rhombohedral Se2TlY (space group R-3m), in the ScTlSe2 lattice by DFT-r2SCAN -> B_0 65 GPa
naquite (iron monosilicide) by WC -> theoretical direct band gap 0.173 eV [lab value: smallest direct gap 0.07 eV (cubic FeSi (B20), single crystal, 7 K, spectroscopic ellipsometry)]
tetragonal Au6NbZn (space group P4/mmm) by SevenNet-l3i5 (machine-learned potential) (remark: without LO-TO splitting) -> highest Γ-point phonon frequency 138 cm-1
Nb3Au2 (space group I4/mmm), -1.5% uniaxial strain along [001] by DFT-PBEsol -> theoretical E_gap 0.00 eV
rhombohedral HgMgMn2Te4 (space group R3m) by DFT-HSE06 (remark: not the ground state) -> theoretical E_gap 1.17 eV
tetragonal La2Pd2Tl (space group P4/mbm), under 3 GPa by DFT-r2SCAN (remark: doubtful) -> DOS near E_F (about ±0.2 eV) 0.499 states/eV per atom
PbClI (space group P4/nmm) by HSE06+BSE -> n_BSE(589 nm) 3.024
rhombohedral Cd3Pb2Se3Te2 (space group R3m) by DFT-r2SCAN -> m_h* (harmonic average over directions) 0.585 mₑ
tetragonal CGa2Ti6 (space group P4/mmm) by AM05 (remark: doubtful: it includes the strain energy of another functional's geometry) -> heat of formation -0.53 eV atom⁻¹
rhombohedral Mg3O6Y2 (space group R3m) by DFT (LDA) -> theoretical E_gap 2.13 eV
Ta2WAl (space group P4/mmm) by DFT-HSE06 -> theoretical E_gap 0.00 eV
TiBi (space group Pm-3m) by OFR2 -> volume 21.1 A^3/atom
hexagonal PdSrTl (space group P-62m) by DFT-r2SCAN -> volume 25.5 A^3/atom
orthorhombic As4Ca5Ga2 (space group Cmce) by DFT-r2SCAN -> theoretical E_gap 0.00 eV
orthorhombic Al4Sb3Se (space group Cmmm) by WC -> DOS near E_F (about ±0.2 eV) 0.413 states/eV per atom
RbKCdTe (space group F-43m) by PET-MAD-S 1.6 (machine-learned potential) -> G_Hill 8.94 GPa, modulus of elasticity (Hill average) 22.43 GPa, c11 23.75 GPa, c12 10.95 GPa, c44 11.18 GPa, VRH Poisson's ratio 0.254
tetragonal Co5CuPt (space group I4mm), in the Co5NiCu lattice by DFT-r2SCAN -> total magnetic moment per atom 1.35 Bohr magnetons per atom
orthorhombic AlAs6Ga3In2 (space group C222) by DFT-PBEsol (remark: doubtful: the gap is so narrow that the bands may be inverted) -> m_e* 0.02 mₑ
Ni13CoIr2 (space group P4/mmm) by DFT-r2SCAN -> DOS near E_F (about ±0.4 eV) 1.168 states/eV per atom, spin polarisation near the Fermi level -60.44 %, highest spin moment of any atom 2.046 Bohr magnetons
monoclinic Ga2S2Se3 (space group Cm) by PET-OMAD-S (machine-learned potential) -> G_Hill 28.05 GPa, modulus of elasticity (Hill average) 62.34 GPa, VRH Poisson's ratio 0.111, longitudinal sound velocity v_l (polycrystalline) 3.716 km s⁻¹, S-wave velocity of the polycrystalline material 2.458 km s⁻¹, θ_D from elastic constants 283.6 K
C5H4N2O2 (space group P21/m), at 4 GPa by PET-OMAD-S+D3(BJ) (machine-learned potential) -> volume 7.9 A^3/atom [lab value: C5H4N2O2 (P21/m) at ambient pressure: volume 10.17 Å³/atom (293 K, diffraction)]
cubic CoIr3 (space group Pm-3m), under biaxial strain of -2.4% in the (001) plane by DFT-r2SCAN -> theoretical E_gap 0.00 eV
ferroelectric lithium metatantalate by DFT (LDA) (remark: doubtful) -> m_h* (harmonic average over directions) 1.828 mₑ
tetragonal GaGeNaO4 (space group I-4) by PBEsol+D3 -> m_h* (harmonic average over directions) 2.768 mₑ